Simulation summary

When Pb (Fm-3m) is measured, the volume is 30.33 Å³/atom (diffraction). When diamond cubic lead is calculated with r²SCAN+rVV10, the average volume per atom is 40.9 A^3/atom.